Calculated properties

Q: What does DFT-PBEsol give for anti-La2O3-type Mg₃Sb₂ (at 1 GPa)?
A: The unit-cell parameter a is 4.524 Å, the c-axis length is 7.131 Å, the calculated density is 4.157 g/cm^3, the average nearest-neighbor distance is 2.858 Å, the d_min(Mg–first shell) is 2.809 Å and the d_max from Mg to its first coordination shell is 3.223 Å.
Measurements on Mg3Sb2 (La2O3 type, P-3m1) at ambient pressure find a = 4.582, c = 7.243 Å (alpha form). Measurements on Mg3Sb2 (P-3m1) at ambient pressure find a density of 4.088 g/cm³ (298 K).

Task: estimate the DFT-PBEsol result for NiCu₂Al (No. 216).
Answer: unit-cell parameter a 5.701 Å, calculated density 7.627 g/cm^3 and average nearest-neighbor distance 2.469 Å

Task: estimate the DFT-PBEsol result for BaAlGeH (No. 156) (-1% biaxial strain in the (0001) plane).
Answer: unit-cell parameter a 4.286 Å, c-axis length 5.143 Å, calculated density 4.829 g/cm^3, average nearest-neighbor distance 2.137 Å, d_min(Ge–first shell) 2.513 Å and d_max from Ge to its first coordination shell 2.513 Å
When unstrained BaAlGeH (P3m1) is measured, a = 4.345, c = 5.216 Å (300 K, diffraction).

Q: What does DFT-PBEsol give for zinc-blende BP (F-43m)?
A: The unit-cell parameter a is 4.521 Å, the calculated density is 3.004 g/cm^3, the average nearest-neighbor distance is 1.957 Å and the average distance from B to its 4 nearest neighbors is 1.957 Å.
Experiment gives it a = 4.53 Å (cubic) and a density of 2.97 g/cm³ (cubic, theoretical density).

Q: What does DFT-PBEsol give for breithauptite (NiSb) (No. 194)?
A: The unit-cell parameter a is 3.915 Å, the c-axis length is 5.073 Å, the calculated density is 8.900 g/cm^3 and the average nearest-neighbor distance is 2.564 Å.
When NiSb (P63/mmc) is measured, a = 3.94, c = 5.14 Å (NiAs type) and the density is 8.23 g/cm³ (breithauptite, specific gravity).

Task: estimate the DFT-PBEsol result for Ti₂RuCu (No. 123).
Answer: unit-cell parameter a 3.058 Å, c-axis length 6.007 Å, calculated density 7.698 g/cm^3 and average nearest-neighbor distance 2.631 Å

Q: What does DFT-PBEsol give for ScInN2 (P3m1)?
A: The unit-cell parameter a is 3.533 Å, the c-axis length is 5.459 Å, the calculated density is 5.283 g/cm^3, the average nearest-neighbor distance is 2.108 Å, the d_min(Sc–first shell) is 2.090 Å and the d_max from Sc to its first coordination shell is 2.104 Å.

Task: estimate the DFT-PBEsol result for YGaN₂ (No. 115).
Answer: unit-cell parameter a 3.459 Å, c-axis length 4.831 Å, calculated density 5.363 g/cm^3 and average nearest-neighbor distance 2.065 Å

Q: What does DFT-r2SCAN give for cubic perovskite CsCdF3 (Pm-3m)?
A: The unit-cell parameter a is 4.488 Å, the calculated density is 5.555 g/cm^3 and the average nearest-neighbor distance is 2.430 Å.
Experimentally, it has a = 4.47 Å and a density of 5.639 g/cm³ (perovskite (cubic), 298 K, X-ray).

Task: estimate the DFT-PBEsol result for AlBNAs (No. 160) (at 4 GPa).
Answer: unit-cell parameter a 3.225 Å, c-axis length 16.12 Å, calculated density 4.347 g/cm^3, average nearest-neighbor distance 1.779 Å, d_min(Al–first shell) 1.939 Å and d_max from Al to its first coordination shell 1.939 Å

Q: What does DFT-PBEsol give for YPt₂ (No. 227)?
A: The unit-cell parameter a is 7.595 Å, the calculated density is 14.53 g/cm^3 and the average nearest-neighbor distance is 2.840 Å.
In the lab, it shows a = 7.576 Å.

Q: What does DFT-PBEsol give for ζ′-Au₅Sn?
A: The unit-cell parameter a is 5.093 Å, the c-axis length is 14.32 Å, the calculated density is 17.09 g/cm^3 and the average nearest-neighbor distance is 2.898 Å.
Experiment gives it a = 5.092, c = 14.333 Å (diffraction) and a density of 16300 kg/m³, or 16.3 g/cm³ (ζ').

Task: estimate the DFT-r2SCAN result for double perovskite Ba2MgWO6 (Fm-3m).
Answer: unit-cell parameter a 8.114 Å, calculated density 7.196 g/cm^3 and average nearest-neighbor distance 2.142 Å
In experiments on Ba2MgWO6 (Fm-3m), a = 8.108 Å (diffraction).

Task: estimate the DFT-PBEsol result for w-BN.
Answer: unit-cell parameter a 2.542 Å, c-axis length 4.205 Å, calculated density 3.502 g/cm^3, average nearest-neighbor distance 1.560 Å, d_min(B–first shell) 1.560 Å and d_max from B to its first coordination shell 1.575 Å
In the lab, it shows a = 2.55, c = 4.215 Å (wurtzite (B4), X-ray powder diffraction) and a density of 3.48 g/cm³ (wurtzite, 300 K).

Task: estimate the DFT-PBEsol result for AlB2-type YSi₂.
Answer: unit-cell parameter a 4.072 Å, c-axis length 3.890 Å, calculated density 4.314 g/cm^3 and average nearest-neighbor distance 2.584 Å
Measurements on it find a = 3.85, c = 4.14 Å (AlB2 type) and a density of 4.265 g/cm³ (hexagonal, X-ray).

Task: estimate the DFT-PBEsol result for NaAg2 (Fd-3m).
Answer: unit-cell parameter a 7.851 Å, calculated density 6.552 g/cm^3, average nearest-neighbor distance 2.936 Å, d_min(Na–first shell) 3.255 Å and d_max from Na to its first coordination shell 3.400 Å
Experiment gives it a = 7.91 Å (MgCu2 type).